DFT results

[DFT-r2SCAN] RbTi3Bi3Te [#166]: heat of formation = -0.5 eV atom⁻¹
[r2SCAN+rVV10] K2Mg2O3 [P21/c]: heat of formation = -2.2 eV atom⁻¹
[DFT-HSE06] chalcopyrite silver gallium telluride: heat of formation = -0.4 eV atom⁻¹; vs measured: formation enthalpy = -140.2 kJ/mol
[DFT-PBEsol] La2CF [#166]: heat of formation = -1.5 eV atom⁻¹
[DFT-HSE06] ScGa3O3N2 [#194]: heat of formation = -1.8 eV atom⁻¹
[DFT-r2SCAN] PbPdTe [#198]: heat of formation = -0.4 eV atom⁻¹
[DFT-r2SCAN] Os3Sn7 [#229]: heat of formation = 0.1 eV atom⁻¹
[r2SCAN+rVV10] cesium tetrabromocadmate [#11]: heat of formation = -1.6 eV atom⁻¹
[r2SCAN+rVV10] NbS2Cl2 [P-1]: heat of formation = -1.3 eV atom⁻¹
[r2SCAN+rVV10] SrTa2N4 [#13]: heat of formation = -1.4 eV atom⁻¹
[DFT-r2SCAN] BaPbTi2O6 [Amm2]: heat of formation = -3.0 eV atom⁻¹
[DFT-r2SCAN] BeHCl [#119]: heat of formation = -0.8 eV atom⁻¹
[DFT-r2SCAN] LiCrF4 [#65]: heat of formation = -3.1 eV atom⁻¹
[DFT-r2SCAN] Ni3InGaS2 [R-3m]: heat of formation = -0.4 eV atom⁻¹
[DFT-r2SCAN] ZrSnTe [P4/nmm]: heat of formation = -0.8 eV atom⁻¹
[DFT-r2SCAN] BaAl4O7 [#15]: heat of formation = -3.3 eV atom⁻¹
[optB86b-vdW] Zn2GeSe4 [#121]: heat of formation = -0.5 eV atom⁻¹
[DFT-r2SCAN] PaReO6 [#148]: heat of formation = -2.5 eV atom⁻¹
[DFT-r2SCAN] lithium zinc silicate [#31]: heat of formation = -2.5 eV atom⁻¹
[DFT-r2SCAN] Ag16O5 [#111]: heat of formation = -0.1 eV atom⁻¹
[DFT-r2SCAN] Y3Pd2Si3 [#63]: heat of formation = -1.0 eV atom⁻¹
[r2SCAN+rVV10] CsBaP7 [#11]: heat of formation = -0.6 eV atom⁻¹
[r2SCAN+rVV10] half-Heusler HfIrSb [#216]: heat of formation = -1.0 eV atom⁻¹
[r2SCAN+rVV10] Na3RhSn4 [#123]: heat of formation = -0.2 eV atom⁻¹
[r2SCAN+rVV10] BiTeCl [Pnma]: heat of formation = -0.7 eV atom⁻¹; vs measured: BiTeCl (P63mc): formation enthalpy = -165.2 kJ/mol (298 K, from decomposition vapour pressure data)
[DFT-r2SCAN] TbRe2SiC [#63]: heat of formation = -0.6 eV atom⁻¹
[r2SCAN+rVV10] CsSc5Te8 [#12], non-spin-polarized: heat of formation = -1.5 eV atom⁻¹
[r2SCAN+rVV10] Ta3SeI4Br3 [#156]: heat of formation = -0.8 eV atom⁻¹
[DFT-r2SCAN] YB2C [Pmma]: heat of formation = -0.5 eV atom⁻¹
[DFT-r2SCAN] lambda-tantala: heat of formation = -3.1 eV atom⁻¹; vs measured: Ta2O5 (phase not stated): formation enthalpy = -486 kcal/mol (298 K)
[DFT-r2SCAN] ZnGaON [P3m1]: heat of formation = -1.2 eV atom⁻¹
[DFT-r2SCAN] CaMgPd2 [P4/mmm]: heat of formation = -0.6 eV atom⁻¹